Simulation summary

compound; symmetry; system; functional; remark; result; experiment
Rh; Fm-3m; (001) surface, 7.7 Å film; PW91; doubtful: it includes the strain energy of another functional's geometry; surface energy 2.38 J/m2; -
Cu3Si; I4/mmm; (100) surface, 5.4 Å film; PET-MAD-S 1.6 (machine-learned potential); -; surface energy 1.55 J/m2; -
WMoTe4; Cm; sheet, 1 layer; DFT-LDA; doubtful: it includes the strain energy of another functional's geometry; formation energy -0.13 eV/atom; -
A15 Cr3Si; -; -; DFT (PBE); -; formation energy -0.34 eV/atom; formation enthalpy -140 kJ/mol (298 K)
GaAlPAs; R3m; Fe substituting for Ga, 1 in 7; r2SCAN meta-GGA; -; "net spin moment of the cell 5.002 μB; largest spin moment on one atom 3.571 μB"; -
MgCd3O4; Cm; (010) slab, slab thickness = 8.9 Å; DFT (PBE); -; ionization energy 5.76 eV; -
GeSiO4; F222; -; r2SCAN meta-GGA; -; mean electron effective mass 0.41 m_e; -
In2SbI; P63mc; sheet, 1 layer; PBE+D3(BJ); -; cleavage energy 0.24 J/m2; -
scheelite-type SrMoO4; -; -; r2SCAN meta-GGA; -; "lattice constant a 5.412 Å; lattice constant c 11.98 Å"; a = 5.403, c = 12.041 Å (298 K, diffraction)
WMoSe4; Cm; 2D slab, 2L; MACE-MPA-0+D3(BJ) (machine-learned potential); -; cleavage energy 0.50 J/m2; -
BiSbS3; Cm; sheet, 1 layer; PBE+D3(BJ); -; "mean distance to the nearest neighbour 2.698 Å; height between the outermost atoms 6.576 Å; lattice constant a 6.826 Å; lattice constant b 11.82 Å"; -
CoAl5; -; slab cut parallel to the (001) plane, roughly 13 Å in thickness, corresponding to a {111} face of the cubic parent; DFT-LDA; -; work function 4.25 eV; -
rock-salt YAs; Fm-3m; neutral Y vacancy, 32-atom cell, Y-rich; LAK; doubtful: it includes the strain energy of another functional's geometry; formation energy 6.35 eV; -
Nb6O3Si2C; C2; -; DFT (PBEsol); -; volume 12.7 Å³/atom; -
Na3OCl; Pm-3m; V_Cl⁰ center, 40-atom supercell; r2SCAN meta-GGA; -; "mean outward shift of the defect site's first shell of neighbours 0.038 Å; largest shift of a host atom 0.038 Å"; -
ZrMoS4; Pmmn; 2D slab, 1L nanosheet; PBE+D3(BJ); -; cleavage energy 0.51 J/m2; -
rutile SnO2; P42/mnm; (100) surface, 9.7 Å film; HSE06@PBE; doubtful: the step to a band edge, which was taken from another method's bands, may not hold here; calculated band gap 2.82 eV; bulk SnO2 (tetragonal, P42/mnm): band gap 3.54 eV (300 K)
Bi2OS2; P4/nmm; 2D slab, 1L nanosheet; HSEsol; -; ionization energy 5.39 eV; -
3C-GaP; -; (110) slab, slab thickness = 7.8 Å; r²SCAN+rVV10; -; ionization energy 5.61 eV; ionisation energy 6.01 eV ((110) face)
CuAu-ordered InAlAs2; P-4m2; As_i⁰ center, 32-atom supercell; HSE03; doubtful: the step to a band edge, which was taken from another method's bands, may not hold here; calculated gap between filled and empty levels 0.133 eV; -
rock salt MgO; -; (001) slab, slab thickness = 4.3 Å; HSE06@PBE; -; electron affinity 1.73 eV; MgO (Fm-3m): electron affinity 1 eV
Ge2N2O; Cmc21; neutral O interstitial, 30-atom cell, from the pure elements; MACE-MPA-0 (machine-learned potential); -; formation energy 0.85 eV; -
Co4GeSi3; R3; In_Ge center, 1/4 substitution; PET-OMat-S (machine-learned potential); -; substitution energy 1.45 eV; -
Ga5Al3N3Sb3As2; P3m1; -; HSE06 hybrid DFT; -; calculated band gap 0.00 eV; -